DFT results

With r2SCAN meta-GGA, we obtain for trigonal indium aluminum antimonide (InAl2Sb3) (space group P3m1) (at 4.5 gigapascals) a calculated direct gap Eg,dir of 1.362 eV. Calculations on monoclinic ordered TaMoS2.5Se1.5 (space group Pm) with DFT (PBE) (remark: doubtful) yield an electronic density of states near the Fermi level (within about 0.4 eV) of 0.455 states/eV per atom. Calculations on tetragonal cobalt palladium silicide (Co2Pd3Si10) (space group I4/mmm) (+0.8% equibiaxial strain in (001)) with DFT (PBEsol) yield a volume per atom of 14.4 Å³/atom. Calculations on tetragonal strontium copper oxide (SrCuO2) (space group P4/mmm) (constrained to the CaCuO2 lattice) with DFT (PBEsol) yield an electronic density of states near the Fermi level (within about 0.2 eV) of 0.174 states/eV per atom, a Fermi-surface average of vF of 6.771 10⁵ m/s, a Hill shear modulus of 101.6 GPa, a Hill Young's modulus EH of 260.1 GPa, an elastic constant C11 of 403.3 GPa and an elastic constant C12 of 173.8 GPa. With PBE0@PBE, we obtain for PbCl2-type cadmium fluoride (constrained to the CaF2 lattice) a calculated direct gap Eg,dir of 5.610 eV. In experiments on unstrained CdF2 (Fm-3m), the smallest direct gap is 8.4 eV. With HSE06@PBE, we obtain for cristobalite-type BPO4 (space group I-4) (+1.6% biaxial strain in the (001) plane) a calculated direct gap Eg,dir of 9.468 eV. With DFT (PBEsol), we obtain for a two-dimensional (2D) nanosheet of zirconium tin sulfide (ZrSnS4) an E_vac − E_VBM of 6.43 eV. With GFN1-xTB (tight binding), we obtain for BN (space group F-43m) a ΔE relative to P63/mmc of -116.0 meV atom⁻¹. Calculations on hexagonal Li2Ba2CS (space group P-6m2) with PET-MAD-S 1.6 (machine-learned potential) (remark: without LO-TO splitting) yield a highest optical phonon frequency at Γ of 420 1/cm. With DFT (PBEsol), we obtain for cubic V-Mn compound VMn (space group Pm-3m) a unit-cell edge length a of 2.837 Å, a D_calc of 7.702 g/cc, a mean nearest-neighbour distance of 2.457 Å, a shortest Mn nearest-neighbour distance of 2.457 Å and a largest Mn–ligand distance in the first coordination shell of 2.457 Å. Experiment gives it a = 2.9 Å (diffraction). Calculations on Mg2Zn3O5 (space group Imm2) (-1.5% biaxial strain in the (001) plane) with DFT-LDA yield an electron effective mass of 0.25 m₀. Calculations on tetragonal strontium ruthenium niobium oxide (Sr2RuNbO6) (space group P4/mcc) with DFT (PBEsol) yield a magnetic moment per atom of 0.06 Bohr magnetons per atom. With r2SCAN meta-GGA, we obtain for hexagonal La-Ga compound LaGa2 (space group P6/mmm) (+0.75% equibiaxial strain in (0001)) a volume per atom of 24.3 Å³/atom. In the lab, unstrained LaGa2 (P6/mmm) shows a volume of 23.72 Å³/atom (293 K, diffraction). Calculations on TlI3 (space group I4/mmm) with PBE+D3(BJ) yield a volume per atom of 38.8 Å³/atom. Calculations on tetragonal ordered CuMnAs0.5Sb0.5 (space group P4mm) (under uniaxial strain of -2.4% in the [001] direction) with DFT (PBEsol) (remark: not the ground state) yield an electronic density of states near the Fermi level (within about 0.2 eV) of 0.598 states/eV per atom, an electron spin polarization in an energy window around EF of -39.08 %, a largest atomic spin magnetic moment of 3.558 Bohr magnetons, a strain energy of 2.362 meV atom⁻¹ and a σ (uniaxial, tension positive) of -2.197 GPa. Calculations on cubic Lu-Au-Cd compound Lu6AuCd (space group Pm-3) (at 6 gigapascals) with r2SCAN meta-GGA yield a calculated energy band gap of 0.00 eV. Calculations on monoclinic scandium indium aluminum nitride (Sc4InAlN6) (space group C2/m) (under uniaxial strain of +1% in the [001] direction) with DFT (PBE) yield a largest Sc–ligand distance in the first coordination shell of 2.341 Å and an average Poisson strain of -0.208 %. With DFT-LDA, we obtain for Ba3ZrHf2O9 (space group P4/mmm) (+1.5% uniaxial strain along [001]) an electron effective mass of 0.48 m₀. Calculations on cubic vanadium nickel phosphide (VNiP) (space group F-43m) with DFT (PBE) yield an E_form of -0.32 eV/atom. Calculations on W3PtSi5 (space group Imm2) with DFT (PBEsol) yield an electronic density of states near the Fermi level (within about 0.2 eV) of 0.510 states/eV per atom. Calculations on monoclinic ordered Mg0.5Cd0.25Hg0.25Te (space group Cm) (+2% biaxial strain in (010), no Poisson relaxation) with GLLB-SC yield a calculated direct gap Eg,dir of 1.591 eV. With r2SCAN meta-GGA, we obtain for trigonal indium gallium phosphide (In2GaP3) (space group P3m1) a D_calc of 4.546 g/cc, a mean nearest-neighbour distance of 2.455 Å, a unit-cell edge length a of 4.068 Å, a c of 9.999 Å and an average distance from the P site to its 4 nearest neighbors of 2.495 Å. Calculations on rhombohedral ordered Al0.5InGa0.5O3 (space group R3) with DFT (PBE) (remark: without LO-TO splitting) yield a highest optical phonon frequency at Γ of 625 1/cm. Calculations on a two-dimensional (2D) nanosheet of tungsten ditelluride (constrained to the SnTe2 lattice) with DFT (PBE) yield a mean nearest-neighbour distance of 2.837 Å, a distance between the outermost atomic planes of 3.075 Å and an average distance from the W site to its 6 nearest neighbors of 2.837 Å.